Calculated properties

With GGA-PBEsol, we obtain for strontium hydride (SrH₂) (Pnma, no. 62) (on the lattice of BaH2) a bulk modulus K of 15 GPa. Experiment gives SrH2 (P63/mmc) a bulk modulus of 42.4 GPa (extrapolated to zero pressure from above about 7 GPa, at room temperature, by x-ray diffraction under compression, on a powder). Calculations on wurtzite gallium phosphide with MACE-MPA-0 (machine-learned potential) yield a bulk modulus K of 81 GPa. Experiment gives GaP (F-43m) a bulk modulus of 88.8 GPa. Calculations on HgBe₃S₃Se (P3m1, no. 156) with PET-OMat-S (machine-learned potential) yield a bulk modulus K of 72 GPa. With GGA-PBE, we obtain for Pb₃S₂Se (P3̄m1, no. 164) a bulk modulus K of 52 GPa. With GGA-PBE, we obtain for Cu3Au-type Pd₃Sn a bulk modulus K of 150 GPa. Calculations on Li₄SnO₄ (I4/m, no. 87) with PET-OMAD-S (machine-learned potential) yield a bulk modulus K of 62 GPa. Calculations on In5GaP5Sb (P3m1) (on the lattice of In5GaAs5Sb) with GGA-PBEsol yield a bulk modulus K of 40 GPa. With PET-OMAD-S (machine-learned potential), we obtain for HfZrRe₂Si₂ (Amm2, no. 38) a bulk modulus K of 211 GPa. Calculations on Li₂GaAlO₄ (C2/m, no. 12) with PET-OMat-S (machine-learned potential) yield a bulk modulus K of 136 GPa. Calculations on W₃HfO₈ (P2/m, no. 10) with GGA-PBE yield a bulk modulus K of 247 GPa. Calculations on CaCd2P2 (P-3m1) with GGA-PBEsol yield a bulk modulus K of 64 GPa. Calculations on strontium titanate (SrTiO₃) (P4mm, no. 99) with rigid-ion Morse (force field) (remark: doubtful) yield a bulk modulus K of 169 GPa. In the lab, SrTiO3 (cubic, Pm-3m) shows a bulk modulus of 183 GPa (polycrystal, 293 K, isotropic average from single-crystal data). With GGA-PBE, we obtain for rutile-type zirconia a bulk modulus K of 198 GPa. Measurements on ZrO2 (P21/c) find a bulk modulus of 187 GPa (single crystal, average of single-crystal elastic constants from Brillouin scattering). Calculations on WMo₃Ir₂Pt₂ (Pmm2, no. 25) with PET-OMAD-S (machine-learned potential) yield a bulk modulus K of 307 GPa. Calculations on Al₃As₂Sb (I4̄m2, no. 119) with AM05 yield a bulk modulus K of 63 GPa. Calculations on wurtzite aluminum antimonide (P6₃mc, no. 186) with r²SCAN yield a bulk modulus K of 56 GPa. In experiments on AlSb (zincblende, F-43m), the bulk modulus is 58.2 GPa. With LDA, we obtain for fluorite-type nickel disilicide a bulk modulus K of 165 GPa. With MACE-MPA-0 (machine-learned potential), we obtain for Sc₂GaAlO₆ (Cm, no. 8) a bulk modulus K of 122 GPa. With SevenNet-l3i5 (machine-learned potential), we obtain for niobium arsenide (NbAs) (I4₁md, no. 109) a bulk modulus K of 178 GPa. As measured, it has a bulk modulus of 179.6 GPa (tetragonal, powder, 300 K, high-pressure XRD). With PET-OMat-S (machine-learned potential), we obtain for Ba₂SbTaO₆ (P4/mmm, no. 123) a bulk modulus K of 119 GPa. With MACE-MPA-0 (machine-learned potential), we obtain for Sr₂TiFeO₆ (Fm3̄m, no. 225) a bulk modulus K of 129 GPa. Calculations on fcc cobalt with EAM (force field) yield a bulk modulus K of 176 GPa. As measured, it has a bulk modulus of 182 GPa (300 K). Calculations on SnGe2SeTe2 (P3m1) with PET-OMAD-S (machine-learned potential) yield a bulk modulus K of 40 GPa. With MACE-MPA-0 (machine-learned potential), we obtain for Ba₃Sn₂TiO₉ (P4/mmm, no. 123) a bulk modulus K of 141 GPa.